DFT results

Cu2NiO2 (C2/c, #15), spins up-up-down-down; LDA; total magnetic moment per atom: 0.00 μB per atom
hexagonal tungsten mononitride (P-6m2, #187), +4.5% uniaxial strain along [0001], other dimensions held; r²SCAN; ⟨d_NN⟩: 2.234 Å; minimum distance from W to its nearest neighbors: 2.234 Å; longest W–neighbour distance in the first coordination sphere: 2.234 Å
SrCoAl2 (P2_1/m, #11); GGA-PBEsol; volume: 20.1 Å³ per atom
LaY2O4 (Cmcm, #63), +0.75% biaxial strain in the (001) plane; HSE (remark: doubtful: the average over energy may be far from the value at the Fermi level itself, and can even change the other way); average DOS within approximately ±0.4 eV of the Fermi level: 0.138 states/eV per atom
NaSbTe2 (Amm2, #38), P1 order with 50% unlike pairs; r²SCAN; formation energy: -0.53 eV/atom
Sc5GaTe4 (I4/m); HSE (remark: doubtful: it includes the strain energy of another functional's geometry); formation energy: -1.18 eV/atom
Ru2PtAl3 (P4/mmm), at 20 GPa; HSE12; theoretical electronic band gap: 0.00 eV
TaAu2Cu (P4/mmm, #123); PET-OMat-S (machine-learned potential); C44: 78.76 GPa; Voigt-Reuss-Hill Poisson ratio ν_VRH: 0.364; polycrystalline longitudinal elastic wave velocity v_l: 3.638 km s⁻¹; shear sound speed (polycrystalline): 1.683 km s⁻¹; Debye temperature (elastic): 222.7 K
1T'-tantalum ditelluride, at 3 GPa; rev-vdW-DF2; volume: 24.9 Å³ per atom; vs experimental value: TaTe2 (C2/m) at ambient pressure: volume = 26.32 Å³/atom (diffraction)
Sc4SiGeS2 (P2/m); HSE (remark: doubtful: it includes the strain energy of another functional's geometry); formation energy: -1.43 eV/atom
NpGa2 (Fd-3m, #227); r²SCAN (remark: doubtful; without LO-TO splitting); highest Γ-point phonon frequency: 226 cm^-1
H4MnAs3NS6 (R3, #146), +0.75% biaxial strain in the (0001) plane; GGA-PBEsol; hole effective mass (harmonic mean over directions): 1.283 m0; maximum spin magnetic moment on a single atom: 4.175 μB; total energy per atom referenced to zero strain: 0.441 meV per atom; half-trace of the in-plane stress tensor (compression negative): 0.558 GPa